crystal; space group; theory; computed band gap [eV]; observed
AlSi3C3N; P3m1; PBE0; 4.30; -
MgC₂; P4₂/mnm, tetragonal; DD-RSH-CAM; 4.83; -
MgBe5N4; P2/m; HSE; 4.63; -
TiOS; P213; HSE; 2.40; -
Gd₂W₃O₁₂; P2₁3, cubic; HSE; 6.32; -
GeSb; C2/m; r²SCAN+rVV10; 0.21; -
SrCa₂GeS₄; Cm, monoclinic; HSE; 1.73; -
Rb₂Hg₆S₇; P4₂nm, tetragonal; HSE; 1.52; Rb2Hg6S7 (phase not stated): band gap 1.55 eV
Ru₄BeSi₂; Pnma, orthorhombic; r²SCAN; 0.00; -
Tl₂BiInSe₄; R3̄m, rhombohedral; HSE; 0.68; -
K2MoO4; C2/m; HSE; 5.88; -
Sb₂Se₅; Ama2, orthorhombic; HSE; 1.33; -
ZrTiRu2Rh2Al2; P4mm; HSE; 0.00; -
CdZnTe₂; P4̄m2, tetragonal; r²SCAN+rVV10; 1.38; -
Be₂Si₂C₃; I4̄m2, tetragonal; r²SCAN; 1.03; -
Ba₄YBi₂NbO₁₂; P2/m, monoclinic; HSE; 1.70; -
Y₂S₃; Pbcn, orthorhombic; r²SCAN+rVV10; 2.39; Y2S3 (monoclinic, P21/m): band gap 2.58 eV
RbNaAl₂(CN₂)₄; P4₁22, tetragonal; HSE; 5.28; -
MgZnAl₄S₈; F4̄3m, cubic; DD-RSH-CAM with spin-orbit coupling; 3.96; -
Y₂NbN₃; P6₃/mmc, hexagonal; HSE; 0.10; -
ScO₂; C2/m, monoclinic; HSE; 5.31; -
K₂SnTeO₆; R3, rhombohedral; HSE; 4.44; -
BaSn₂O₅; Pbam, orthorhombic; QSGW; 5.03; -
SiC; Pbam, orthorhombic; DD-RSH-CAM; 3.61; SiC (4H, P63mc): band gap 3.2 eV (298 K)
V₃PN; Cmcm, orthorhombic; GGA-PBEsol; 0.00; band gap 0 eV (filled Re3B type, a metal, no gap)
Bi₂MgO₆; Pbcn, orthorhombic; HSE; 1.21; Bi2MgO6 (trirutile, P42/mnm): band gap 1.66 eV (powder, UV-Vis diffuse reflectance)
Ni2In-type SrF2; P63/mmc; HSE; 8.40; -
YTiRuO₆; P2/c, monoclinic; HSE; 2.66; -
Bi₈TiF₆; P4/nmm, tetragonal; HSE; 1.03; -
Hf₅Zr₇N₁₆; Amm2, orthorhombic; HSE; 0.72; -
CaAl₃(NO₂)F₁₂; R3̄m, rhombohedral; HSE; 5.40; -
YMg₃Zr₄; P4mm, tetragonal; r²SCAN; 0.00; -